Simulation summary

Sc2S2Se (space group Immm, no. 71) | HSE06 | calculated band gap 2.14 eV
Co2Pt3Ni2 (space group I4mm, no. 107) | HISS | calculated band gap 0.00 eV
La2FePdGe4 (space group Amm2, no. 38), no spin | r²SCAN | calculated band gap 0.00 eV
BaCu2TiS4 (space group I222, no. 23), at 4.5 GPa | sX-LDA | calculated band gap 1.49 eV
SiGe (space group P-4m2), +1.5% biaxial strain in the (100) plane | GFN1-xTB (tight binding) (remark: doubtful: the gap is so narrow that the bands may be crossed or inverted) | calculated band gap 0.04 eV [experimental value: Si0.5Ge0.5 (alloy, amorphous): optical gap = 1.45 eV (film, hydrogenated a-Si,Ge:H, about 50 at.% Ge, glow discharge, Tauc plot)]
C13H10N4Te5 (space group C2) | HSE06+D3(BJ) | calculated band gap 1.88 eV
V2Cu3Ni3 (space group Pmmm, no. 47), +3.6% uniaxial strain along [010], other dimensions held | PBEsol+DMFT | calculated band gap 0.00 eV
Ti3Sn (space group Pm-3m, no. 221), +1.6% biaxial strain in the (001) plane, other dimensions held | vdW-DF2 | calculated band gap 0.00 eV
AlSH (space group P-6m2, no. 187) | HSE06 | calculated band gap 0.00 eV
Rb2MnBr4 (space group I4/mmm, no. 139) | HSE06 (remark: not the ground state) | calculated band gap 3.61 eV
Pd3Bi (space group I4/mmm, no. 139) | HSE06 | calculated band gap 0.00 eV
ordered Sn0.125Ge0.125Si0.75 (space group I-4, no. 82), -1.2% biaxial strain in the (100) plane | TASK | calculated band gap 0.80 eV
Hf2Zr4CoSn2 (space group Amm2, no. 38) | HISS | calculated band gap 0.00 eV
CSe2 (space group P42/mnm, no. 136), at 4 GPa | LDA | calculated band gap 1.37 eV
ordered Sn0.5Si6.5Pb (space group P-42m, no. 111) | mBJ | calculated band gap 0.27 eV
Ca3SiO (space group Pnma), +1% biaxial strain in the (010) plane | LDA | calculated band gap 0.00 eV [experimental value: unstrained Ca3SiO (Pnma): band gap = 0.87 eV (powder, diffuse reflectance)]
Pt7Ge (space group Fm-3m, no. 225) | WC | calculated band gap 0.00 eV
MgCd5Se3Te3 (space group Pm, no. 6) | HSE12s | calculated band gap 1.38 eV
Hf4GaO8 (space group F-43m, no. 216), -1.5% biaxial strain in the (001) plane | HSE06 | calculated band gap 0.00 eV
HgSc2Zr (space group P4/mmm, no. 123), on the lattice of MgSc2Zr | BEEF-vdW | calculated band gap 0.00 eV
SnGe4Si7 (space group P3m1, no. 156), +1.5% biaxial strain in the (0001) plane | HSE06 | calculated band gap 0.50 eV
Co3RuAg6Cu6 (space group Pm, no. 6) | GGA-PBEsol | calculated band gap 0.00 eV
Ag2In2STe3 (space group C2, no. 5) | LDA | calculated band gap 0.00 eV
Cu3AgHf2S4Se2 (space group P1, no. 1) | GGA-PBEsol | calculated band gap 0.70 eV
K5BiO5 (space group C2/m, no. 12) | GGA-PBEsol | calculated band gap 0.86 eV
Ta6PdPt (space group Pm-3), +0.8% uniaxial strain along [111] | GGA-PBEsol | calculated band gap 0.00 eV
CrInAl2 (space group I4/mmm, no. 139) | PBEsol+SOC | calculated band gap 0.00 eV
ZnN6 (space group C2, no. 5) | TPSSh | calculated band gap 4.47 eV
LaNa2BiS4 (space group P-1, no. 2) | HSE06 | calculated band gap 3.11 eV
ScGe2 (space group Cmcm, no. 63), -2.4% biaxial strain in the (001) plane, other dimensions held | TM | calculated band gap 0.00 eV [experimental value: unstrained ScGe2 (Cmcm): band gap = 0 eV (a metal, no gap)]
Rb2LaInTe4 (space group P2/m) | WC (remark: doubtful: the gap is so narrow that the bands may be crossed or inverted) | calculated band gap 0.04 eV
C22H18N4O6S2 (space group P21/c, no. 14), +1.5% uniaxial strain along [100] | CAM-B3LYP (remark: doubtful: the k-mesh, or the interpolation on it, may be too coarse) | calculated band gap 4.49 eV